Simulation summary

PET-MAD-S 1.6 (machine-learned potential) predicts that In4AlP5 (Cm) (remark: without LO-TO splitting) has an ω_max(Γ) of 409 cm-1.
PET-OMat-S (machine-learned potential) gives ThGa2 (P6/mmm) ((0001) in-plane biaxial strain of +1.5%) (remark: without LO-TO splitting) an ω_max(Γ) of 237 cm-1.
DFT (PBE) predicts that WP (P-6m2) (remark: without LO-TO splitting) has an ω_max(Γ) of 392 cm-1.
DFT (PBEsol) gives wurtzite SiGe ((0001) in-plane biaxial strain of -2.4%) (remark: without LO-TO splitting) an ω_max(Γ) of 423 cm-1. In experiments on Si0.5Ge0.5 (diamond-type random alloy, Fd-3m), the highest zone-centre phonon is 490 cm⁻¹ (film, 300 K, Raman scattering).
DFT (PBE) predicts that MgZnF4 (Cmmm) (+3% shear strain between [010] and [001]) (remark: without LO-TO splitting) has an ω_max(Γ) of 492 cm-1.
DFT (PBE) gives Pb2ZrHfO6 (P4/mmm) (remark: without LO-TO splitting) an ω_max(Γ) of 776 cm-1.
SevenNet-l3i5 (machine-learned potential) gives Nb4Ag (I4/mmm) (remark: doubtful: it relaxed to a cell whose proportions differ from the given one's by over 8%; without LO-TO splitting) an ω_max(Γ) of 218 cm-1.
MACE-MPA-0 (machine-learned potential) gives PbCaFeTaO6 (F-43m) (remark: without LO-TO splitting) an ω_max(Γ) of 736 cm-1.